Computed values

CsTlMnCl6 in F-43m was studied in r²SCAN+U, where its largest atom-resolved magnetic moment equals 4.42 Bohr magnetons, its μ0M equals 0.00 T and its energetic preference for ferromagnetism over the lowest-lying alternative ordering equals -42 meV per magnetic atom.

Within r²SCAN+rVV10, CsGdBeTe3 in Cmcm is found to have a largest atom-resolved magnetic moment of 7.01 Bohr magnetons, a μ0M of 0.00 T and an energetic preference for ferromagnetism over the lowest-lying alternative ordering of -2 meV per magnetic atom.

Within r²SCAN+rVV10, RbMn2HTe2 in P4/mmm is found to have a largest atom-resolved magnetic moment of 3.82 Bohr magnetons, a μ0M of 0.00 T and an energetic preference for ferromagnetism over the lowest-lying alternative ordering of -294.1 meV per magnetic atom.

Cs3GdSe3 in P63/m was studied in r²SCAN+rVV10, where its largest atom-resolved magnetic moment equals 6.98 Bohr magnetons, its μ0M equals 0.23 T and its energetic preference for ferromagnetism over the lowest-lying alternative ordering equals 0.0 meV per magnetic atom.

Co8RuS8 in Fm-3m was studied in r²SCAN, where its largest atom-resolved magnetic moment equals 0.63 Bohr magnetons, its μ0M equals 0.00 T, its unsigned degree of spin polarisation at EF equals 0.0 % and its energetic preference for ferromagnetism over the lowest-lying alternative ordering equals -9 meV per magnetic atom.

ZrMnCoIr in F-43m was studied in r²SCAN, where its largest atom-resolved magnetic moment equals 3.87 Bohr magnetons, its μ0M equals 0.98 T, its unsigned degree of spin polarisation at EF equals 52 % and its energetic preference for ferromagnetism over the lowest-lying alternative ordering equals 131 meV per magnetic atom.

CeScSi in I4/mmm was studied in PBE, where its largest atom-resolved magnetic moment equals 0.97 Bohr magnetons, its μ0M equals 0.27 T, its unsigned degree of spin polarisation at EF equals 68 % and its energetic preference for ferromagnetism over the lowest-lying alternative ordering equals 31 meV per magnetic atom. In experiments on CeScSi (P-1), the ordered moment is 1.51 μB (for Ce, 1.5 K, neutron powder diffraction).

Within r²SCAN+rVV10, RuReBr6 in P-31m is found to have a largest atom-resolved magnetic moment of 1.71 Bohr magnetons and a μ0M of 0.00 T.

Within r²SCAN+rVV10, Au2ReBr6 in P-1 is found to have a largest atom-resolved magnetic moment of 1.81 Bohr magnetons, a μ0M of 0.00 T and an energetic preference for ferromagnetism over the lowest-lying alternative ordering of -18 meV per magnetic atom.

Within r²SCAN+U, thortveitite-type Co2P2O7 is found to have a largest atom-resolved magnetic moment of 2.63 Bohr magnetons, a μ0M of 0.00 T and an energetic preference for ferromagnetism over the lowest-lying alternative ordering of -2 meV per magnetic atom.

Within r²SCAN+U, FeAlF6 in Fm-3m is found to have a largest atom-resolved magnetic moment of 4.14 Bohr magnetons, a μ0M of 0.00 T and an energetic preference for ferromagnetism over the lowest-lying alternative ordering of -4 meV per magnetic atom.

CrF2 in P21/c was studied in r²SCAN+U, where its largest atom-resolved magnetic moment equals 3.12 Bohr magnetons, its μ0M equals 1.19 T and its energetic preference for ferromagnetism over the lowest-lying alternative ordering equals 2 meV per magnetic atom. In the lab, it shows an ordered moment of 3.96 μB (for Cr, 4.2 K).